DFT results

Calculations on Zn5CdSSe5 (No. 156) (uniaxial strain ε = -2.4% along [11-20]) with MACE-MPA-0 (machine-learned potential) yield a volume of 24.0 Å³ per atom.
With r2SCAN, we obtain for Cd5Mg2Te7 (No. 160) a volume of 34.8 Å³ per atom.
Calculations on UAsSe (No. 129) with PBEsol yield a volume of 20.9 Å³ per atom. Experimentally, UAsSe (P4/nmm) has a volume of 22.11 Å³/atom (diffraction).
With HSE06, we obtain for WNb7 (No. 139) a volume of 17.5 Å³ per atom.
Calculations on Cs2GeF6 (No. 225) with LDA yield a volume of 18.0 Å³ per atom. As measured, it has a volume of 20.18 Å³/atom (diffraction).
Calculations on MoSi2-type PdTi2 (uniaxial strain ε = +0.5% along [001]) with PET-OMat-S (machine-learned potential) yield a volume of 16.2 Å³ per atom. Experiment gives unstrained PdTi2 (I4/mmm) a volume of 16.00 Å³/atom (diffraction).
Calculations on Mn4ScLuC4 (No. 22) with HSE06 yield a volume of 10.7 Å³ per atom.
With PET-OMat-S (machine-learned potential), we obtain for Mg8SSe7 (No. 156) a volume of 26.4 Å³ per atom.
With PBEsol, we obtain for B4NP2As (No. 156) a volume of 10.7 Å³ per atom.
With SevenNet-0 (machine-learned potential), we obtain for CuSmO3 (No. 221) a volume of 11.1 Å³ per atom.
With PBEsol, we obtain for AuK2Rb3Sb2 (No. 166) a volume of 37.6 Å³ per atom.
With r2SCAN, we obtain for Au4BSi (C2/m) a volume of 17.3 Å³ per atom.